Simulation summary

With PBEsol, we obtain for tetragonal ordered Ge₀.₂Si₀.₈C (I4̄m2) (+2.4% uniaxial deformation along [110], cell otherwise fixed) a σ_uniaxial (tensile > 0) of 8.954 GPa. With HSEsol, we obtain for a free-standing 2D crystal of P₂Se₃ (ΔL/L0 = +2% along the in-plane direction orthogonal to a shortest lattice vector, other dimensions clamped) a calculated minimum direct band gap of 2.919 eV. Calculations on hexagonal ThCu₂ intermetallic (P6/mmm) with PBEsol yield a cell volume per atom of 18.6 Å^3/atom. In experiments on it, the volume is 19.02 Å³/atom (diffraction). Calculations on trigonal PbGeP₂ (P3m1) (lattice fixed to that of PbSiP₂) with PBE+D3(BJ) yield a calculated bandgap of 0.00 eV. With PBE, we obtain for tetragonal ordered Ba₀.₅Ca₀.₅SnO₃ (P4/mmm) (remark: doubtful: it includes the strain energy of another functional's geometry) a formation enthalpy of -2.05 eV atom⁻¹. Calculations on CoNi2Cu (R3m) (+1.2% uniaxial strain along [11-20]) with PBE yield an average lateral strain of -0.350 %. Calculations on monoclinic Pt₇NiGe₄Si₄ (Pm) (+1.5% biaxial strain parallel to (001)) with PBEsol yield a DOS near EF (about ±0.4 eV) of 0.285 states/eV per atom. Calculations on hexagonal Na₄BaCS (P6̄m2) with PBEsol yield a formation enthalpy of 0.15 eV atom⁻¹. Calculations on Ti4Cr2CN (P-3m1) with PBE yield a net magnetization of 0.53 Bohr magnetons per atom. Calculations on monoclinic NiCu₄ intermetallic (C2/m) with LDA yield a DOS near EF (about ±0.2 eV) of 0.429 states/eV per atom. Calculations on Mn2PdSSe2 (P3m1) (on the lattice of Mn2NiSSe2) with PBEsol yield a net magnetization of 1.29 Bohr magnetons per atom. Calculations on Zr₂AlC MAX phase (P6₃/mmc) (uniaxial strain ∥ [0001]: -0.5%) with WC yield a DOS near EF (about ±0.2 eV) of 0.346 states/eV per atom. Calculations on Cs2ZrCl6 (Fm-3m) with HSE06 yield a calculated minimum direct band gap of 5.092 eV. When Cs2ZrCl6 (Fm-3m) is measured, the optical gap is 4.77 eV (nanostructure, UV-visible absorption onset). Calculations on trigonal Mn₂NiS₂Se (P3m1) (+2% biaxial strain parallel to (112̄0)) with PET-OMat-S (machine-learned potential) yield a cell volume per atom of 16.0 Å^3/atom. Calculations on rhombohedral yttrium aluminum oxide YAlO₃ (R3̄c) with PBE yield a density ρ of 5.236 g/cm³, an average nearest-neighbor distance of 1.978 Å, a length of lattice vector a of 5.311 Å, a lattice constant c of 12.77 Å and an avg. NN distance at the Al site (6 neighbors) of 1.911 Å. In the lab, YAlO3 (perovskite, Pnma) shows a density of 5.35 g/cm³ (from unit-cell volume). With PBEsol, we obtain for monoclinic ordered In₀.₇₅Ga₀.₂₅P (Cm) (uniaxial strain ∥ [001]: -1%) a cell volume per atom of 23.9 Å^3/atom. With PBEsol, we obtain for a sheet of NbW2S6 (-2% biaxial strain in its plane) an average nearest-neighbor distance of 2.395 Å, a distance between the outermost atomic planes of 3.182 Å, a minimum first-shell coordination distance d_min of W of 2.386 Å and a distance from W to its farthest first-shell neighbor of 2.396 Å. Calculations on monoclinic ordered Hf₀.₇₅Zr₀.₂₅S₁.₂₅Se₀.₇₅ (Pm) with PBE+D3(BJ) yield an orientationally averaged effective hole mass (harmonic average) of 0.292 m0. Calculations on trigonal titanium vanadium aluminum carbide Ti₃V₃Al₂C₄ (P3m1) with PBE yield a density ρ of 4.651 g/cm³, an average nearest-neighbor distance of 2.183 Å, a length of lattice vector a of 3.009 Å, a lattice constant c of 18.14 Å and an average first-shell bond length around the V site of 2.065 Å. With PBE, we obtain for cubic ZrO2 (Fm-3m) a cell volume per atom of 11.2 Å^3/atom. As measured, it has a volume of 11.34 Å³/atom (diffraction). With Stillinger-Weber (force field), we obtain for trigonal Zn₆S₅Te (P3m1) a lowest optical phonon frequency at Γ (imaginary shown as negative) of 38.44 1/cm. Calculations on cubic perovskite KNbO₃ (shear strain of +0.75% between the [001] and [110] directions) with HSE03 yield a calculated minimum direct band gap of 3.071 eV. Calculations on B2 SiRu with optB88-vdW yield a cell volume per atom of 12.8 Å^3/atom. With HSE06@PBE, we obtain for cubic Mg₂Ge a calculated bandgap of 0.55 eV. Measurements on Mg2Ge (Fm-3m) find a band gap of 0.57 eV (CaF2 type, indirect, optical). With PBEsol, we obtain for monoclinic GeSSe (Cc) a ΔE relative to the I212121 configuration of -0.106 meV per atom. With r2SCAN, we obtain for double perovskite Cs₂NaYCl₆ a bulk modulus K of 22 GPa. With MACE-MPA-0+D3(BJ) (machine-learned potential), we obtain for tetragonal potassium scandium titanium oxide KScTi₂O₆ (I4̄2m) a formation enthalpy of -3.08 eV atom⁻¹. Calculations on layered perovskite Li₂La₂Ti₃O₁₀ (under an applied pressure of 16 GPa) with PET-OMAD-S (machine-learned potential) yield a cell volume per atom of 10.1 Å^3/atom. With MACE-MPA-0 (machine-learned potential), we obtain for a free-standing 2D crystal of hafnium vanadium selenide HfVSe₄ (biaxial strain ε∥ = +2%) a strain energy of 5.713 meV per atom and a mean in-plane stress (σxx + σyy)/2 (negative in compression) of 1.159 N/m. With HSE06@PBE, we obtain for monoclinic CaMgOS (P2₁/m) (ordered Pm structure with 50% unlike-atom pairs) a calculated bandgap of 3.35 eV. With MACE-MPA-0 (machine-learned potential), we obtain for Sc3AlGaN5 (Imm2) (+2.25% biaxial strain in the (010) plane, other dimensions held) a strain energy of 16.08 meV per atom and an average in-plane stress (tensile positive) of 10.15 GPa. With r2SCAN, we obtain for cubic potassium bromide KBr (Fm3̄m) (lattice fixed to that of KI) a Hill-averaged Poisson ratio of 0.105, a polycrystalline P-wave velocity of 2.227 km/s, a speed of sound (shear waves, polycrystal) of 1.480 km/s and a θD from the mean sound velocity of 135.8 K. When unstrained KBr (NaCl structure, Fm-3m) is measured, the Poisson's ratio is 0.283 (polycrystal, 298 K, Voigt-Reuss-Hill average of single-crystal constants, from single-crystal elastic constants) and the longitudinal speed of sound is 3.032 km/s (polycrystal, derived from elastic constants and density, VRH average). When unstrained KBr (rock salt, Fm-3m) is measured, the transverse speed of sound is 1.696 km/s (single crystal, 300 K, Hill average of single-crystal constants, ultrasonic pulse) and the Debye temperature is 177 K.